Simulation summary

| Crystal | Symmetry | Case | Functional | Remark | Conduction-band effective mass [m_e] | experimental value |
|---|---|---|---|---|---|---|
| K₂RbBiCl₆ | Fm-3m, #225 | - | DFT (LDA) | - | 0.61 | - |
| WMoS4 | R3m | +2.4% biaxial strain in the (0001) plane | DFT (LDA) | - | 0.61 | - |
| LiZnPSe₄ | I-4, #82 | on the lattice of LiZnPS4 | BLYP | - | 0.71 | - |
| Ag₃Cu₅O₄ | Cm, #8 | +3% biaxial strain in the (001) plane, other dimensions held | DFT-PBEsol | doubtful: the gap is so narrow that the bands may be inverted | 0.92 | - |
| W₃MoSe₆Te₂ | Pm, #6 | -2.4% biaxial strain in the (001) plane, other dimensions held | DFT-PBE | doubtful | 0.40 | - |
| Na₃SrYSe₄ | P-43m, #215 | - | DFT-r2SCAN | - | 0.40 | - |
| CdI2-type MgCl₂ | - | +1% biaxial strain in the (0001) plane | PBEsol+D3(BJ) | - | 0.36 | - |
| ZrPtS₄ | P2/m, #10 | - | PBE+D3(BJ) | - | 0.45 | - |
| AgAu₃S₂ | C2/m, #12 | - | DFT-PBE | doubtful: the gap is so narrow that the bands may be inverted | 0.32 | - |
| Bi2O2Se | I4/mmm | at 3 GPa | DFT-PBEsol | - | 0.16 | Bi2O2Se (I4/mmm) at ambient pressure: electron mass = 0.37 m_e (along c) |
| Ba₃SnTi₂O₉ | Amm2, #38 | - | DFT-PBEsol | - | 0.82 | - |
| LiNbS₃ | R3c, #161 | -4.5% biaxial strain in the (0001) plane | DFT-r2SCAN | doubtful | 0.97 | - |
| ordered Mg₀.₈Zn₀.₂O | R-3m, #166 | +1.5% biaxial strain in the (10-10) plane | DFT-PBE | - | 0.34 | - |
| ordered CuCl₀.₂Br₀.₈ | I4/mmm, #139 | - | DFT-r2SCAN | - | 0.22 | - |
| MgCaO₂ | R-3m, #166 | -1% biaxial strain in the (11-20) plane | DFT-PBE | - | 0.36 | - |
| RbNa5S6 | Amm2 | +1.5% biaxial strain in the (010) plane | DFT (LDA) | - | 0.35 | - |
| YHfNO₂ | Pmma, #51 | - | DFT-PBEsol | - | 0.43 | - |
| ordered W₀.₅Mo₀.₅Se₂ | P-6m2, #187 | +1.6% biaxial strain in the (0001) plane | GFN1-xTB (tight binding) | - | 0.96 | - |
| SnSSe | C2/m, #12 | - | r2SCAN+rVV10 | doubtful | 0.52 | - |
| B2Se3 | R-3c | - | rev-vdW-DF2 | - | 0.30 | - |
| ordered CsBr₀.₅I₀.₅ | P4/mmm, #123 | - | DFT (LDA) | - | 0.29 | - |
| cubic SbRb3 | Fm-3m | - | DFT-r2SCAN | - | 0.15 | - |
| Ga2PAs | P3m1 | - | DFT-PBEsol | - | 0.15 | - |
| Sr₂HfTiO₆ | Pmm2, #25 | -3% biaxial strain in the (001) plane | SCAN | doubtful | 1.62 | - |